Neutral Al_Sc in cubic AlOSc3 [Pm-3m, #221] (40-atom host supercell) was studied in DFT-PBEsol, where its density of states within about 0.4 eV of the Fermi level equals 0.646 states/eV per atom.
Bi_Sn (site 1 of 3) in monoclinic LaPtSn2 [P21/m, #11] (substitution level 1/16) was studied in r2SCAN+SOC (remark: doubtful: it includes the strain energy of another functional's geometry), where its substitution energy equals 0.50 eV.
Within DFT-r2SCAN, a neutral Mo interstitial in MoPO4 [Cmcm] (48-atom cell) (remark: not the ground state; doubtful) is found to have a net spin moment of the cell of 18 μB and a largest spin moment on one atom of 1.968 μB.
Within DFT-HSE06, the (010) orthorhombic Au2S4SnSr surface [I222, #23] (7.6 Å thick layer) is found to have an electron affinity of 3.85 eV.
The (100) surface of SrCuGaSi2 [I-4m2] (8.5 Å film) was studied in DFT-r2SCAN, where its mean distance to the nearest neighbour equals 2.585 Å, its distance between the film's outermost nuclei equals 6.832 Å and its shortest distance between two atoms equals 2.411 Å.
Within DFT-HSE06, monoclinic S8V5 [C2/m, #12] (remark: doubtful: the run may have ended in a false, metastable or unconverged electronic or spin state) is found to have a density of states within about 0.4 eV of the Fermi level of 0.186 states/eV per atom, a spin polarisation near the Fermi level of 60.99 % and a largest spin moment on one atom of 2.051 μB. Experiment gives it an ordered moment of 1.5 μB (for V, neutron diffraction).
Within DFT-r2SCAN, neutral V_Si in trigonal LaMgNi2Si2 [P-3m1, #164] (24-atom host supercell) is found to have a density of states within about 0.4 eV of the Fermi level of 0.550 states/eV per atom.
Within HISS, the (100) orthorhombic AuCs3Ge4 surface [Pmmn, #59] (17.8 Å thick layer) is found to have a calculated band gap of 0.84 eV.